Computed values

| Formula | Symmetry | Case | expt. | Functional | Remark | Work function φ [eV] |
|---|---|---|---|---|---|---|
| ordered InAlSe1.5Te1.5 | - | neutral antisite tellurium on the indium sublattice (Te_In) (5-fold site) in a sheet, 20-atom cell | - | DFT (PBEsol) | doubtful | 4.85 |
| TiSnSe4 | P2/m | sheet, 4 layers | - | PBE+D3(BJ) | - | 5.70 |
| Si5C (11-20) surface | #156 | 5.4 Å film | - | r2SCAN meta-GGA | - | 4.99 |
| RhCo4 | I4/m | (110) surface, 11.9 Å film | - | r2SCAN meta-GGA | - | 4.29 |
| Ag2In (11-20) surface | #160 | 7.6 Å film | - | DFT-LDA | - | 4.39 |
| TaN | - | (11-20)-oriented slab, about 7 Å thick, with Mo for the outermost Ta | - | r2SCAN meta-GGA | doubtful | 4.34 |
| graphite (C) | #194 | ultrathin sheet, 3 layers | C (graphene, P63/mmc): work function 4.6 eV (monolayer) | r2SCAN meta-GGA | doubtful | 4.36 |
| corundum V2O3 (0001) surface | - | 9.5 Å film | V2O3 (R-3c): work function 4.9 eV (average for clean surface) | DFT (PBEsol) | - | 3.29 |
| Ru2N | R-3m | (11-20) surface, 6.8 Å film | - | DFT (PBEsol) | - | 4.66 |
| TaSSe | P63mc | sheet, 2 layers | - | optB86b-vdW | doubtful | 5.66 |
| HfNbN2 (11-20) surface | #164 | 4.5 Å film | - | r2SCAN meta-GGA | - | 4.02 |
| Cu (111) surface | #225 | 4.1 Å film | work function 4.9 eV (fcc, (111) face, STM local work function spectroscopy) | RPBE | - | 4.52 |
| ordered Sn0.5Si0.5S0.5Te0.75Se0.75 | - | ultrathin sheet | - | DFT (PBE) | doubtful | 5.14 |
| TiNiSi2 (100) surface | #31 | 5.7 Å film | - | vdW-DF2 | - | 4.40 |
| SnSi2CGe2 (100) surface | #119 | 7.3 Å film | - | DFT (PBE) | - | 4.78 |
| LuLa (11-20) surface | #187 | 8.9 Å film | - | DFT (PBEsol) | - | 2.96 |
| ZrLiSiAs (100) surface | #129 | 3.6 Å film | - | DFT (PBEsol) | - | 4.40 |
| WN (10-10) surface | #186 | 7.5 Å film | WN (phase not stated): work function 5 eV | r2SCAN+rVV10 | - | 4.42 |
| TiW2 | P-3m1 | (0001) surface, 8.2 Å film | - | DFT-LDA | - | 3.81 |
| MoSTe | - | antimony on the tellurium site (Sb_Te) in a sheet, 8.33% Sb | - | DFT (PBE) | doubtful | 5.73 |
| FeTaSe4 | #8 | ultrathin sheet, 1 layer | - | PBE+D3(BJ) | - | 4.67 |
| layered LiMoO2 (11-20) surface | #166 | 4.1 Å film | - | DFT (PBE) | - | 2.97 |
| AuTlSe2 (100) surface | #119 | 3.7 Å film | - | r2SCAN+rVV10 | - | 5.61 |
| GaAl2 (100) surface | #12 | 7.0 Å film | - | DFT-LDA | - | 3.99 |